Computed values

Cu₄P (I4/m) / PBEsol / atomic volume: 11.5 Å3/atom
ordered Al₀.₇₅In₀.₂₅As (P-43m), 1.5 GPa / BLYP (remark: doubtful) / mean high-frequency relative permittivity: 10.89 / polarization-averaged long-wavelength refractive index: 3.301
Fe₂CoGe (P4/mmm), +1% equibiaxial strain in (100), other strain components zero / r²SCAN / net spin moment: 1.85 Bohr magnetons per atom; vs measured: unstrained Fe2CoGe (F-43m): saturation moment per atom = 1.25 μB (polycrystal, 5 K, SQUID magnetometry at 5 T)
Cs₄ZnSb₂ (R-3m) / PBEsol+SOC / c13: 5.45 GPa / c33: 26.98 GPa / c44: 2.80 GPa / Poisson's ratio from the Hill-averaged bulk and shear moduli: 0.318 / longitudinal wave velocity of the polycrystalline aggregate: 2.097 km/s / transverse acoustic velocity v_T in polycrystalline form: 1.084 km/s
Cs₂KCuF₆ (Fm-3m) / HSEsol / computed energy gap: 4.16 eV
MgSc₂Sn (P4/mmm) / revTPSS / formation enthalpy: -0.48 eV per atom
LaYRhCu (Amm2) / PBEsol / DOS within ~0.2 eV of E_F: 0.677 states/eV per atom / Fermi velocity averaged over the Fermi surface: 4.017 10⁵ m/s / Hill-averaged shear modulus G_H: 25.69 GPa / E_Hill: 69.56 GPa / Drude ħω_p (rms average over x, y and z): 3.954 eV / directionally averaged resistivity–mean free path product: 14.28 10⁻¹⁶ Ω m²
SrMg₂BiSb (Cmcm) / PBEsol+D3(BJ) / Debye temperature from elastic wave velocities: 163.0 K